Computed values

We ran r2SCAN+D3(BJ)-ATM on Sr2Mg3O5 (Immm) and found that its calculated smallest direct gap is 2.462 eV.
When CaTiO3 (R-3) is calculated with r²SCAN, the calculated band gap is 4.15 eV. Experiment gives CaTiO3 (Pnma) a band gap of 3.5 eV (powder).
When BaIrRhP2 (I-4m2) is calculated with GGA-PBEsol (remark: doubtful), the resistivity times mean free path, ρλ (along c) is 15.11 10⁻¹⁶ Ω m².
When MoRuNi2 (C2/m) is calculated with GAM, the volume is 12.7 Å³ per atom.
When Rb2Mg2PAs (P4mm) is calculated with PBEsol on HSE06 bands + SOC (remark: doubtful: a label or description may not fit the structure that was computed), the hole mobility at 300 K (mean over directions) is 21.15 cm²/(V s).
We ran GGA-PBEsol on TlIn4Br3I2 (C2/m) and found that its volume is 36.4 Å³ per atom.
We ran GGA-PBEsol on GeSi5 (I-4m2) (2 GPa) and found that its volume is 20.0 Å³ per atom.
We ran r²SCAN on Ca6Cu2AuBi3 (Immm) and found that its density is 6.160 g/cm³, its mean distance to the nearest neighbour is 3.249 Å, its lattice constant a is 5.325 Å, its lattice constant b is 7.542 Å, its lattice constant c is 15.99 Å and its mean distance from Au to its 8 nearest neighbours is 3.256 Å.
When GaAl4N5 (Imm2) (+1% uniaxial deformation along [100]) is calculated with PET-OMAD-S (machine-learned potential), the mean lattice thermal conductivity at 300 K is 96.35 W/(m K) and the mean lattice thermal conductivity at 300 K with a single isotope of each element is 99.45 W/(m K).
When TaNb2N3 (Cm) is calculated with HSE, the calculated band gap is 0.00 eV.
When CaYGaSi (Amm2) is calculated with PET-MAD-S 1.6 (machine-learned potential), the volume is 23.8 Å³ per atom.
We ran rev-vdW-DF2 on CdI2-type NiO2 (+0.75% uniaxial deformation along [1-100]) and found that its energy relative to the unstrained cell is 0.486 meV/atom and its uniaxial stress, positive in tension is 2.318 GPa.
When ullmannite-type IrSbS is calculated with PET-MAD-S 1.6 (machine-learned potential), the volume is 18.8 Å³ per atom. In the lab, IrSbS (Pca21) shows a volume of 18.23 Å³/atom (diffraction).
When Ga6Se5S (P3m1) is calculated with rVV10 (remark: without LO-TO splitting), the highest zone-center phonon is 304 cm⁻¹.
We ran r²SCAN on MgTiCuZn (F-43m) (+2% biaxial strain in the (110) plane) and found that its lowest optical phonon at the zone centre (negative if imaginary) is 107.2 cm⁻¹.
We ran LDA on LaTaNi2Ge2 (P-3m1) and found that its formation energy is -0.65 eV per atom.
We ran vdW-DF-C09 on Zn4S2SeTe (I-42m) and found that its volume is 22.7 Å³ per atom.
We ran GGA-PBEsol on BaAgO2 (P4/mmm) and found that its volume is 16.3 Å³ per atom.
When BaHfF6 (R-3m) is calculated with r2SCAN+D3(BJ)-ATM, the formation energy is -4.17 eV per atom.
When In3Al2P3As2 (Imm2) (biaxially strained by +1% in the (001) plane) is calculated with GGA-PBEsol, the calculated smallest direct gap is 0.771 eV.
When Pt3TeSe5 (P3m1) is calculated with HSE06+D3(BJ), the volume is 19.6 Å³ per atom.
When LiTiRhPb (F-43m) is calculated with r²SCAN, the density is 9.438 g/cm³, the mean distance to the nearest neighbour is 2.752 Å, the lattice constant a is 6.356 Å and the mean distance from the Ti site to its 8 nearest neighbours is 2.752 Å.
When CsICl2 (R-3m) is calculated with HSE, the calculated band gap is 3.55 eV.
When LaAu2Al (R-3m) is calculated with GGA-PBEsol, the bulk modulus is 93 GPa.